Crystal & Space group & System & Method & Remark & Result & experimental value \\
\hline
SnGeTeSe & Pmn2$_1$ & temperature: 300 & r2SCAN+rVV10 & - & LTC in the direction of easiest heat flow at room temperature from the phonon Boltzmann equation at the r2SCAN level 4.42 W m-1 K-1; isotopically pure average lattice thermal conductivity at room temperature (r2SCAN, BTE) 2.49 W m-1 K-1; 4-phonon to total scattering rate ratio for heat-carrying modes (phonon BTE, r2SCAN, 300 K) 16.0 %; phonon mean free path at 50% cumulative lattice thermal conductivity at room temperature (BTE, r2SCAN) 17.9 nm; r2SCAN-BTE κ$_l$ ∥ a at room temperature 4.42 W m-1 K-1; κ$_{lat}$,b (300 K, BTE, r2SCAN) 0.77 W m-1 K-1 & - \\
ScBO$_3$ & R32 & temperature: 300 & r2SCAN & - & LTC in the direction of easiest heat flow at room temperature from the phonon Boltzmann equation at the r2SCAN level 12.12 W m-1 K-1; isotopically pure average lattice thermal conductivity at room temperature (r2SCAN, BTE) 11.90 W m-1 K-1; 4-phonon to total scattering rate ratio for heat-carrying modes (phonon BTE, r2SCAN, 300 K) 4.0 %; phonon mean free path at 50% cumulative lattice thermal conductivity at room temperature (BTE, r2SCAN) 42.2 nm; r2SCAN-BTE κ$_l$ ∥ a at room temperature 11.64 W m-1 K-1; κ$_{lat}$,b (300 K, BTE, r2SCAN) 11.64 W m-1 K-1 & ScBO3 (R-3c): thermal conductivity = 23 W/(m K) (along c, 300 K, absolute steady-state longitudinal heat flow) \\
AlGaMgO$_4$ & P4$_1$22 & - & r2SCAN & - & LTC in the direction of easiest heat flow at room temperature from the phonon Boltzmann equation at the r2SCAN level 22.18 W m-1 K-1 & - \\
ZnPt2O5 & Pnma & temperature: 300 & r2SCAN & - & LTC in the direction of easiest heat flow at room temperature from the phonon Boltzmann equation at the r2SCAN level 59.11 W m-1 K-1; isotopically pure average lattice thermal conductivity at room temperature (r2SCAN, BTE) 26.78 W m-1 K-1; 4-phonon to total scattering rate ratio for heat-carrying modes (phonon BTE, r2SCAN, 300 K) 9.4 %; phonon mean free path at 50% cumulative lattice thermal conductivity at room temperature (BTE, r2SCAN) 81.9 nm; r2SCAN-BTE κ$_l$ ∥ a at room temperature 14.40 W m-1 K-1; κ$_{lat}$,b (300 K, BTE, r2SCAN) 59.11 W m-1 K-1 & - \\
SnCd$_3$Cu$_9$Sb$_3$S$_{13}$ & R3c & - & r2SCAN & - & LTC in the direction of easiest heat flow at room temperature from the phonon Boltzmann equation at the r2SCAN level 0.84 W m-1 K-1 & - \\
Ce$_2$BaRaAs$_4$ & Imma & temperature: 300 & r2SCAN+rVV10 & - & LTC in the direction of easiest heat flow at room temperature from the phonon Boltzmann equation at the r2SCAN level 4.21 W m-1 K-1; isotopically pure average lattice thermal conductivity at room temperature (r2SCAN, BTE) 4.06 W m-1 K-1; 4-phonon to total scattering rate ratio for heat-carrying modes (phonon BTE, r2SCAN, 300 K) 5.8 %; phonon mean free path at 50% cumulative lattice thermal conductivity at room temperature (BTE, r2SCAN) 37.1 nm; r2SCAN-BTE κ$_l$ ∥ a at room temperature 4.04 W m-1 K-1; κ$_{lat}$,b (300 K, BTE, r2SCAN) 4.21 W m-1 K-1 & - \\
InZnPS & R3m & - & r2SCAN & - & LTC in the direction of easiest heat flow at room temperature from the phonon Boltzmann equation at the r2SCAN level 15.17 W m-1 K-1 & - \\
MgTe$_2$ & Pnnm & temperature: 300 & r2SCAN & - & LTC in the direction of easiest heat flow at room temperature from the phonon Boltzmann equation at the r2SCAN level 5.02 W m-1 K-1; isotopically pure average lattice thermal conductivity at room temperature (r2SCAN, BTE) 3.60 W m-1 K-1; 4-phonon to total scattering rate ratio for heat-carrying modes (phonon BTE, r2SCAN, 300 K) 16.1 %; phonon mean free path at 50% cumulative lattice thermal conductivity at room temperature (BTE, r2SCAN) 20.6 nm; r2SCAN-BTE κ$_l$ ∥ a at room temperature 2.90 W m-1 K-1; κ$_{lat}$,b (300 K, BTE, r2SCAN) 2.60 W m-1 K-1 & - \\
TiPt$_2$O$_6$ & Pbcn & temperature: 300, grain: 50 & r2SCAN & - & LTC in the direction of easiest heat flow at room temperature from the phonon Boltzmann equation at the r2SCAN level 29.96 W m-1 K-1; isotopically pure average lattice thermal conductivity at room temperature (r2SCAN, BTE) 25.48 W m-1 K-1; 4-phonon to total scattering rate ratio for heat-carrying modes (phonon BTE, r2SCAN, 300 K) 2.4 %; phonon mean free path at 50% cumulative lattice thermal conductivity at room temperature (BTE, r2SCAN) 141.8 nm; r2SCAN-BTE κ$_l$ ∥ a at room temperature 26.68 W m-1 K-1; κ$_{lat}$,b (300 K, BTE, r2SCAN) 18.96 W m-1 K-1 & - \\
Ge$_2$SeS & Pmc2$_1$ & temperature: 300 & r2SCAN+rVV10 & - & LTC in the direction of easiest heat flow at room temperature from the phonon Boltzmann equation at the r2SCAN level 8.91 W m-1 K-1; isotopically pure average lattice thermal conductivity at room temperature (r2SCAN, BTE) 4.77 W m-1 K-1; 4-phonon to total scattering rate ratio for heat-carrying modes (phonon BTE, r2SCAN, 300 K) 9.9 %; phonon mean free path at 50% cumulative lattice thermal conductivity at room temperature (BTE, r2SCAN) 27.9 nm; r2SCAN-BTE κ$_l$ ∥ a at room temperature 8.91 W m-1 K-1; κ$_{lat}$,b (300 K, BTE, r2SCAN) 3.22 W m-1 K-1 & - \\
TaCu$_2$AgSe$_4$ & P$\bar{4}$2m & temperature: 300 & r2SCAN & - & LTC in the direction of easiest heat flow at room temperature from the phonon Boltzmann equation at the r2SCAN level 4.25 W m-1 K-1; isotopically pure average lattice thermal conductivity at room temperature (r2SCAN, BTE) 3.80 W m-1 K-1; 4-phonon to total scattering rate ratio for heat-carrying modes (phonon BTE, r2SCAN, 300 K) 18.4 %; phonon mean free path at 50% cumulative lattice thermal conductivity at room temperature (BTE, r2SCAN) 99.9 nm; r2SCAN-BTE κ$_l$ ∥ a at room temperature 4.25 W m-1 K-1; κ$_{lat}$,b (300 K, BTE, r2SCAN) 4.25 W m-1 K-1 & - \\
MnZn$_2$S$_3$ & Imm2 & temperature: 300 & r2SCAN & without scattering by spins & LTC in the direction of easiest heat flow at room temperature from the phonon Boltzmann equation at the r2SCAN level 25.12 W m-1 K-1; isotopically pure average lattice thermal conductivity at room temperature (r2SCAN, BTE) 25.90 W m-1 K-1; r2SCAN-BTE κ$_l$ ∥ a at room temperature 25.05 W m-1 K-1; κ$_{lat}$,b (300 K, BTE, r2SCAN) 23.09 W m-1 K-1; c-axis lattice thermal conductivity at room temperature from the Boltzmann transport equation with r2SCAN 25.12 W m-1 K-1 & - \\